Calculated properties

orthorhombic Al₄NAs₃ (Cmmm); PET-OMAD-S (machine-learned potential); atomic volume 15.7 Å³/atom
α-Ti (P63/mmc); r2SCAN; atomic volume 17.3 Å³/atom [lab value: volume 17.64 Å³/atom (diffraction)]
rock salt BaO (Fm-3m); PBEsol; atomic volume 20.9 Å³/atom
monoclinic Y₄Sc₃InN₈ (P2/m); PET-OMat-S (machine-learned potential); atomic volume 13.3 Å³/atom
hexagonal MgAu₂Al (P6₃/mmc); PBE; atomic volume 18.4 Å³/atom
hexagonal-diamond Ge (P63/mmc), +3.6% biaxial strain in the (0001) plane; LDA; atomic volume 23.2 Å³/atom [lab value: unstrained Ge (Fd-3m): volume 22.63 Å³/atom (diffraction)]
Sc5In2N7 (I4/mmm), -2% biaxial strain in the (110) plane; MACE-MPA-0 (machine-learned potential); atomic volume 11.6 Å³/atom
tetragonal TaCrN₂ (P4/mmm), biaxial ε∥ = +1.5%, (001) plane; PBEsol; atomic volume 9.9 Å³/atom